{"formula": "Al3Ga5N8", "sg": "Pmm2", "xc": "optB88-vdW", "calculated lowest direct band-gap energy E_dir [eV]": 1.859}
{"formula": "YPtSb", "sg": "F-43m", "case": "+2% biaxial strain in the (001) plane", "experiment": "unstrained YPtSb (F-43m): band gap = 0.16 eV (high-temperature resistivity)", "xc": "HSE06", "calculated lowest direct band-gap energy E_dir [eV]": 0.688}
{"formula": "hafnium tin selenide HfSn2Se6", "sg": "P-3m1, trigonal", "xc": "HSE06", "calculated lowest direct band-gap energy E_dir [eV]": 1.527}
{"formula": "magnesium cadmium oxide MgCd3O4", "sg": "P3m1, trigonal", "case": "+0.5% uniaxial strain along [0001]", "xc": "HSE06@PBE", "calculated lowest direct band-gap energy E_dir [eV]": 1.436}
{"formula": "scandium gallium aluminum nitride ScGaAl2N4", "sg": "P3m1, trigonal", "xc": "GW (G0W0@PBE)", "calculated lowest direct band-gap energy E_dir [eV]": 3.930}
{"formula": "B2 KBr", "experiment": "KBr (Fm-3m): band gap = 7.5 eV", "xc": "rSCAN", "calculated lowest direct band-gap energy E_dir [eV]": 5.041}
{"formula": "Mg2SnSiO6", "sg": "R3", "case": "-1.5% biaxial strain in the (0001) plane", "xc": "PBE0", "calculated lowest direct band-gap energy E_dir [eV]": 6.116}
{"formula": "thallium gallium selenide TlGaSe2", "case": "ultrathin sheet", "xc": "HSE06@PBE", "calculated lowest direct band-gap energy E_dir [eV]": 1.565}
{"formula": "tin oxide SnO", "sg": "Pmn2_1, orthorhombic", "case": "-2.4% biaxial strain in the (010) plane", "experiment": "unstrained SnO (P4/nmm): smallest direct gap = 2.27 eV", "xc": "HSE06@PBE", "calculated lowest direct band-gap energy E_dir [eV]": 2.600}
{"formula": "B3N2P", "sg": "Imm2", "xc": "HSE06@PBE", "calculated lowest direct band-gap energy E_dir [eV]": 1.661}
{"formula": "8H-SiC", "sg": "P63mc", "case": "+3% biaxial strain in the (0001) plane, other dimensions held", "experiment": "unstrained SiC (3C, F-43m): smallest direct gap = 6.0 eV (298 K)", "xc": "PBE", "calculated lowest direct band-gap energy E_dir [eV]": 2.845}
{"formula": "Rb-Au compound RbAu", "sg": "Pm-3m, cubic", "xc": "WC", "calculated lowest direct band-gap energy E_dir [eV]": 1.828}
{"formula": "Mg5Zn3Se6Te2", "sg": "P1, triclinic", "case": "P1 order with 54% unlike pairs", "xc": "PBE0@PBE", "calculated lowest direct band-gap energy E_dir [eV]": 3.062}
{"formula": "Zn2SnSiO6", "sg": "R3, rhombohedral", "case": "-1.2% biaxial strain in the (0001) plane", "xc": "PBEsol", "calculated lowest direct band-gap energy E_dir [eV]": 2.575}
{"formula": "AlSiGeTaO8", "sg": "I-4m2, tetragonal", "xc": "GLLB-SC", "calculated lowest direct band-gap energy E_dir [eV]": 6.629}
{"formula": "ThOS", "sg": "P4/nmm", "experiment": "optical gap = 2.22 eV (at an unstated temperature, by optical absorption, on a single crystal)", "xc": "PBE0", "calculated lowest direct band-gap energy E_dir [eV]": 2.637}